When a nanosheet of monoclinic ordered WSe$_{1.5}$S$_{0.5}$ (space group Cm, #8) (1L) is calculated with r²SCAN (remark: doubtful), the electron affinity χ is 3.43 eV.
When the (11$\bar{2}$0) facet of N-phase sodium niobate (8.1-Å-thick slab) is calculated with PBE0@PBE, the electron affinity χ is 3.29 eV.
When orthorhombic ordered Ga$_{0.5}$Al$_{0.5}$As$_{0.75}$P$_{0.25}$ (space group Fmm2, #42) is calculated with r²SCAN, the mean atomic volume is 22.2 Å^3/atom.
We ran r²SCAN on the neutral C vacancy (VC) in Ti$_3$C$_2$Si MAX phase (48-atom simulation cell) and found that its density of states N(E) averaged over approximately E$_F$ ± 0.4 eV is 0.330 states/eV per atom.
We ran LDA on a substitutional P impurity at the B site (PB) in orthorhombic Mo$_5$B$_2$Si (space group Fmmm, #69) (1 of 8 replaced) (remark: doubtful: it includes the strain energy of another functional's geometry) and found that its substitutional energy is 0.49 eV.
When Ga5AlN6 (space group P31m) is calculated with r²SCAN, the length of lattice vector a is 5.497 angstrom and the c lattice constant is 5.161 angstrom.
When a sheet of Sb2SeTe2 (space group R3m) (1 layer) is calculated with PBE+D3(BJ) (remark: doubtful), the ionization potential is 5.41 eV.
We ran PET-MAD-S 1.6 (machine-learned potential) on a neutral Sb-on-In antisite (SbIn) in rhombohedral InBNSb (space group R3m, #160) (pure-element reservoirs, 28-atom supercell) and found that its energy of formation is 2.23 eV.
When the neutral Ge vacancy (VGe) (next to 1 Ge and 3 Si) in triclinic ordered Si$_{0.5}$Ge$_{0.5}$ (space group P1, #1) (36-atom supercell, Ge-rich conditions) is calculated with PBEsol (remark: doubtful), the energy of formation is 2.87 eV.
When the (110) surface of NaPb (space group P4/mmm) (7.1 Å film) is calculated with PBEsol, the surface energy per unit area is 0.44 J m-2.
We ran PBE on a substitutional S impurity at the N site (SN) in trigonal Ta$_6$CN$_2$ (space group P$\bar{3}$1m, #162) (1 of 6 replaced) and found that its length of lattice vector a is 5.409 angstrom, its c lattice constant is 4.983 angstrom, its average bond length at the dopant site (6 nearest neighbors) is 2.333 angstrom and its lattice volume change on a per-atom basis is 3.117 %.
We ran r²SCAN on a (101)-oriented slab of PdZn (≈9 Å thick, Zn → Hg substitution at the outermost Zn sites) and found that its work function Φ is 4.62 eV.
We ran rev-vdW-DF2 on the neutral Se vacancy (VSe) (site 4 of 10) in trigonal Hf$_2$Ta$_2$TiSe$_{10}$ (space group P3m1, #156) (pure-element reservoirs, 45-atom supercell) (remark: doubtful: it includes the strain energy of another functional's geometry) and found that its energy of formation is 3.56 eV.
When the (110) surface of chalcopyrite CuGaSe2 (space group I-42d) (5.9 Å film) is calculated with PBE (remark: doubtful: it includes the strain energy of another functional's geometry), the surface energy per unit area is 0.28 J m-2.
We ran revTPSS on the (100) surface of BaSrHfZrO6 (space group I-4) (5.9 Å film) and found that its electron affinity χ is 1.19 eV.
When a substitutional Se impurity at the As site (SeAs) in rhombohedral ordered In$_{0.5}$Al$_{0.5}$As$_{0.5}$Sb$_{0.5}$ (space group R3m, #160) (1 of 7 replaced) is calculated with PBE+D3, the substitutional energy is 0.12 eV.
We ran PET-OMAD-S (machine-learned potential) on orthorhombic MgAgN (space group Pnma, #62) and found that its mean atomic volume is 13.0 Å^3/atom.
When the (110) facet of fluorite-type platinum dialuminide (space group Fm$\bar{3}$m, #225) (12.6-Å-thick slab) is calculated with PW91 (remark: doubtful), the density of states N(E) averaged over approximately E$_F$ ± 0.2 eV is 0.393 states/eV per atom.
When the neutral Bi vacancy (VBi) in rhombohedral Bi$_2$Te$_3$ (bismuth telluride) (space group R$\bar{3}$m, #166) (35-atom simulation cell) is calculated with PBE+D4 (remark: doubtful: the moment doesn't fit the electron count, so bands are partly filled on this k-mesh), the total spin magnetic moment of the cell is 0.622 μ_B and the maximum atom-resolved spin moment is 0.057 μ_B.
We ran r²SCAN on AlB2-type tantalum diboride (space group P6/mmm, #191) and found that its length of lattice vector a is 3.090 angstrom and its c lattice constant is 3.316 angstrom. As measured, it has a = 3.098, c = 3.227 Å.
When the (10-11) surface of Fe2O3 (space group R-3c) (5.8 Å film) is calculated with PBEsol, the surface energy per unit area is 1.69 J m-2. Measurements on Fe2O3 (haematite, R-3c) find a mean surface energy of 1.357 J/m² (surface free energy in vacuo).
We ran r²SCAN on the (001) facet of tetragonal TiPt$_8$ (space group I4/mmm, #139) (3.9-Å-thick slab) (remark: doubtful: it includes the strain energy of another functional's geometry) and found that its surface energy per unit area is 2.25 J m-2.
When a substitutional Nb impurity at the Mo site (NbMo) in trigonal MoSiC$_2$ (space group P3m1, #156) (dopant: Nb, 11.1%) is calculated with PBE, the density of states N(E) averaged over approximately E$_F$ ± 0.4 eV is 0.327 states/eV per atom.
When the (110) facet of full-Heusler Ni$_2$MnSn (8.4-Å-thick slab) is calculated with PBEsol, the net magnetic moment μ is 1.08 Bohr magnetons per atom.